Simulation summary

| Formula | Space group | Case | expt. | Functional | Remark | Result |
|---|---|---|---|---|---|---|
| C10H12O8 | P-1 | under 4.5 GPa pressure | - | rVV10 | - | hole effective mass (harmonic mean over directions) 3.447 m_0 |
| Sn4Zr4CN | C2/m | - | - | PET-OMat-S (machine-learned potential) | without LO-TO splitting | highest Γ-point phonon frequency 405 cm⁻¹ |
| OsTeSe | P2/m | - | - | r²SCAN | - | enthalpy of formation -0.14 eV atom⁻¹ |
| PbZnTe2 | R3m | ε_biax = +1% in the (0001) plane | - | GW (G0W0@r²SCAN) | - | theoretical lowest direct band-gap energy E_dir 1.425 eV |
| Fe2InSi | P4/mmm | - | - | r²SCAN+SOC | - | net magnetization 0.82 μ_B/atom |
| MgZn3SeTe3 | P3m1 | in the unit cell of MgCd3SeTe3 | - | M06-SX | - | theoretical Eg 1.26 eV |
| Pd6SbTe2 | I4mm | ε_biax = +1% in the (001) plane | - | HISS | - | density of states within about 0.2 eV of the Fermi energy 0.308 states/eV per atom; elastic strain energy 1.114 meV atom⁻¹; mean in-plane stress σ∥ (positive = tensile) 0.837 GPa |
| Nb4W2Si3Ge | Imma | - | - | PET-MAD-S 1.6 (machine-learned potential) | - | volume per atom 15.4 Å³ per atom |
| Sn3Te | P4/mmm | - | - | LDA | doubtful | density of states within about 0.2 eV of the Fermi energy 0.484 states/eV per atom; average Fermi velocity 7.844 10⁵ m/s |
| Nb2MoReSe8 | P3m1 | ε_biax = -2% in the (0001) plane | - | SCAN+rVV10 | - | volume per atom 20.7 Å³ per atom |
| Ti3MoAl8 | Cm | - | - | PET-OMat-S (machine-learned potential) | - | enthalpy of formation -0.37 eV atom⁻¹ |
| Ba4ZrSn2RuO12 | R-3m | - | - | mBJ | - | largest on-site spin moment 1.510 μ_B |
| Mg2Sc6O | Fm-3m | ε_biax = -3.6% in the (001) plane, all other strains zero | - | PBEsol | - | theoretical Eg 0.00 eV |
| hanawaltite (Hg7O3Cl2) | - | - | volume 22.02 Å³/atom (diffraction) | CHGNet 0.3.0 (machine-learned potential) | - | volume per atom 25.5 Å³ per atom |
| NaCuIn2Se4 | Aem2 | - | - | PBEsol | - | volume per atom 27.1 Å³ per atom |
| Mn5Ge | R32 | - | - | PBEsol | not the ground state | elastic tensor component C13 146.3 GPa; elastic tensor component C33 426.0 GPa; elastic tensor component C44 30.45 GPa; largest on-site spin moment 0.736 μ_B; Poisson's ratio (Voigt–Reuss–Hill average) 0.402; longitudinal sound velocity vl (polycrystalline) 5.904 km s⁻¹ |